Crystal & Space group & System & Functional & Result & experimental value \\
\hline
defect chalcopyrite cadmium indium telluride & - & - & DFT (r2SCAN) & unit cell dimension a 6.361 Å; length of lattice vector c 12.58 Å; volumetric mass density 5.562 g/cm³; average distance from each atom to its closest neighbor 2.822 Å & a = 6.205, c = 12.401 Å (X-ray diffraction), density 5.9 g/cm³ (defect chalcopyrite) \\
Pt6GeSi2 & P-6 & under 9 GPa & optB88-vdW & calculated band gap 0.00 eV & - \\
CrW2O9 & Cmmm & - & PET-OMat-S (machine-learned potential) & bulk modulus K 122 GPa & - \\
NiPdCoFe & Pmmm & - & DFT (PBE) & N(E) within ~0.2 eV of EF 0.668 states/eV per atom; spin polarization P close to the Fermi level -58.19 %; largest atomic spin magnetic moment 2.898 Bohr magnetons & - \\